Volume: theory against experiment

La2I5 (P21/m). Experiment gives 39.52 Å³/atom (293 K, diffraction). Calculations give 40.01 Å³/atom with r²SCAN+rVV10, 41.55 Å³/atom with DFT (r2SCAN) and 38.14 Å³/atom with DFT (PBEsol).

CH3ClN4O4 (P21/c). In the lab it is 10.78 Å³/atom (200 K, diffraction). Calculations give 10.18 Å³/atom with r²SCAN+rVV10.

hexagonal Laves phase MgIr2. In the lab it is 16.17 Å³/atom (diffraction). Calculations give 16.03 Å³/atom with revTPSS, 16.16 Å³/atom with DFT (r2SCAN) and 16.51 Å³/atom with DFT (PBE).

C8H4Cl2N2 (C2/c). In the lab it is 12.25 Å³/atom (120 K, diffraction). Calculations give 12.02 Å³/atom with PET-MAD-S 1.6+D3(BJ) (machine-learned potential), 11.96 Å³/atom with r²SCAN+D3(BJ) and 11.86 Å³/atom with rVV10.

RbFe2S3 (Cmcm). Measurements give 23.52 Å³/atom (diffraction). Calculations give 24.22 Å³/atom with DFT (r2SCAN), 22.08 Å³/atom with MACE-MPA-0 (machine-learned potential) and 22.89 Å³/atom with DFT (PBE).

Cd2CP2O6Cl2·5H2O (P-1). Experiment gives 11.21 Å³/atom (120 K, diffraction). Calculations give 10.87 Å³/atom with r²SCAN+rVV10.

Ba4SiAs4 (P-43n). In the lab it is 32.73 Å³/atom (diffraction). Calculations give 32.86 Å³/atom with r²SCAN+rVV10.

Cs2CdSn3Se8 (P212121). In the lab it is 33.44 Å³/atom (293 K, diffraction). Calculations give 37.18 Å³/atom with hybrid DFT (HSE06), 37.02 Å³/atom with PBE0 and 37.81 Å³/atom with DFT (PBE).

monophosphate tungsten bronze W4O10(PO4). Experiment gives 13.56 Å³/atom (diffraction). Calculations give 13.74 Å³/atom with DFT (r2SCAN) and 13.72 Å³/atom with r²SCAN+U.

hexagonal antiperovskite Cs3AuO (P63/mmc). Measurements give 37.49 Å³/atom (diffraction). Calculations give 40.88 Å³/atom with DFT (PBE).

SrPdTl2 (Cmcm). In the lab it is 25.20 Å³/atom (273 K, diffraction). Calculations give 26.79 Å³/atom with DFT (PBE), 25.84 Å³/atom with DFT (r2SCAN) and 25.21 Å³/atom with r²SCAN+rVV10.

C6H14Cl4N2Pd (P-1). In the lab it is 10.79 Å³/atom (293 K, diffraction). Calculations give 10.3 Å³/atom with r²SCAN+rVV10.

C26H16 (P-1). Experiment gives 9.36 Å³/atom (123 K, diffraction). Calculations give 8.984 Å³/atom with rVV10 and 8.9 Å³/atom with r²SCAN+D3(BJ).

KMgH3 (Pm-3m). In the lab it is 13.04 Å³/atom (diffraction). Calculations give 12.57 Å³/atom with r²SCAN+rVV10, 12.51 Å³/atom with DFT (PBEsol) and 12.72 Å³/atom with DFT (r2SCAN).

zinc-blende InP (F-43m). Measurements give 25.03 Å³/atom (diffraction). Calculations give 24.78 Å³/atom with HSE06+D3, 25.62 Å³/atom with PBE0 and 25.59 Å³/atom with r²SCANh.

Ag2Hg7P8Br6 (C2/m). Experiment gives 24.31 Å³/atom (173 K, diffraction). Calculations give 24.84 Å³/atom with DFT (r2SCAN).